Simulation summary

crystal	space group	case	method	result	measured
PtVS₄	P2/m	at the lattice parameters of TaPtS₄	DFT (LDA)	density of states N(E) averaged over approximately EF ± 0.2 eV 0.451 states/eV per atom; degree of spin polarisation around EF 82.15 %; largest on-site spin moment 1.012 μ_B	-
SnPbGe2	R3m	-0.5% uniaxial strain along [0001]	revPBE	density of states N(E) averaged over approximately EF ± 0.2 eV 0.106 states/eV per atom	-
TiWSi4	Amm2	-	TPSS	density of states N(E) averaged over approximately EF ± 0.2 eV 0.520 states/eV per atom	-
Zn₂AgAu	Fm3̄m	-	DFT (PBEsol)	density of states N(E) averaged over approximately EF ± 0.2 eV 0.246 states/eV per atom; mean Fermi speed 14.03 10⁵ m/s	-
PdCo₂Fe	Pmm2	-	DFT (PBE)	density of states N(E) averaged over approximately EF ± 0.2 eV 0.916 states/eV per atom; mean Fermi speed 2.627 10⁵ m/s; degree of spin polarisation around EF -68.77 %; largest on-site spin moment 2.670 μ_B	-
HgCu2	P-3m1	-	DFT (PBEsol)	density of states N(E) averaged over approximately EF ± 0.2 eV 0.280 states/eV per atom	-
PtSnSe₄	C2/m	biaxial ε∥ = +2.4%, (100) plane	r2SCAN+D3(BJ)-ATM	density of states N(E) averaged over approximately EF ± 0.2 eV 0.148 states/eV per atom	-
ErAl2	Fd-3m	-	PBE+U	density of states N(E) averaged over approximately EF ± 0.2 eV 0.570 states/eV per atom; degree of spin polarisation around EF -22.02 %; largest on-site spin moment 3.062 μ_B	ordered moment = 8.3 μB (for Er, neutron powder diffraction)